First-principles data

According to PBE+D3(BJ), Ge1 N4 Si2 [Cc] (-0.75% biaxial strain in the (001) plane) has a computed band gap of 3.53 eV.

According to HSEsol, Sb1 Sc1 Se2 Te1 [R3m] (+1.5% uniaxial strain along [1-100]) has a computed band gap of 0.70 eV.

According to HSE06@PBE, Al7 Te10 [R32] (-0.5% biaxial strain in the (10-10) plane) (remark: doubtful: the k-points may have missed a band edge, or a crossing of bands) has a computed band gap of 2.20 eV.

Experimentally, Mo1 S2 Se2 W1 (alloy, P63/mmc) has an optical gap of 1.74 eV (nanostructure, UV-Vis absorbance). According to HSE06@PBE, Mo1 S2 Se2 W1 [P3m1] (+3% biaxial strain in the (0001) plane, other dimensions held) has a computed band gap of 1.00 eV.

According to rev-vdW-DF2, Bi1 Ga1 Ge2 Te5 [P3m1] (-4.5% biaxial strain in the (0001) plane) has a computed band gap of 0.00 eV.

According to HSE06@PBE, W3MoSe4Te4 [Cm] (-0.8% biaxial strain in the (100) plane) has a computed band gap of 1.09 eV.

At the PBEsol level, GaAlN2 [R3m] (+2.25% shear strain between [11-20] and [1-100]) shows a computed band gap of 2.58 eV.

At the PBEsol level, Hf1 S2 Se2 Sn1 [P3m1] (+1.5% biaxial strain in the (0001) plane) shows a computed band gap of 0.50 eV.

At the LDA level, Al2 La1 O6 Y1 [P4/mmm] shows a computed band gap of 3.07 eV.

According to PBE+D3(BJ), CaZn2 [P6/mmm] (+2% biaxial strain in the (0001) plane, other dimensions held) has a computed band gap of 0.00 eV.

At the HSE06 level, Mo2 Se1 Te3 [P3m1] (-0.75% biaxial strain in the (0001) plane) shows a computed band gap of 1.03 eV.

In experiments on LiBr (Fm-3m), the band gap is 7.95 eV (NaCl structure). At the HSE06 level, rock-salt lithium bromide [Fm3̄m] shows a computed band gap of 6.21 eV.

According to PBE, Mo1 N2 W1 [P3̄m1] (+1.5% uniaxial strain along [1-100]) has a computed band gap of 0.00 eV.

At the HSE06@PBE level, Cd1 Pb1 Se2 [Pmn2₁] shows a computed band gap of 0.37 eV.

At the AM05 level, K1 La1 O6 Zr2 [P4/mmm] shows a computed band gap of 3.02 eV.

According to B3LYP, Mg2 Se1 Te3 Zn2 [Pm] (+2% biaxial strain in the (001) plane) has a computed band gap of 2.02 eV.

At the PBE level, Hf3P2S3 [P-62m] (+1% biaxial strain in the (0001) plane, other dimensions held) shows a computed band gap of 0.00 eV.

Measurements on WMoS4 (alloy, P63/mmc) find a band gap of 1.4 eV (photoluminescence at ambient conditions). At the TASK level, WMoS4 [P-6m2] shows a computed band gap of 1.09 eV.

According to r²SCAN+D3(BJ), Ga2 S1 Se1 [P3̄m1] has a computed band gap of 1.66 eV.

At the MS2 level, sulphohalite (Na₆S₂O₈FCl) shows a computed band gap of 5.35 eV.

According to B3LYP, Ga2AlP2Sb [P3m1] has a computed band gap of 0.70 eV.

Experimentally, InP (P63mc) has a band gap of 1.42 eV (nanostructure, 300 K, photoluminescence). At the PBEsol level, WZ indium monophosphide (+0.8% uniaxial strain along [1-100]) shows a computed band gap of 0.60 eV.

According to PBE, Pd1 Pt1 Si1 [P6₃/mmc] has a computed band gap of 0.00 eV.

At the RPBE level, Ga1 Ge2 Sb1 Te5 [P3m1] (-2.4% biaxial strain in the (0001) plane) shows a computed band gap of 0.00 eV.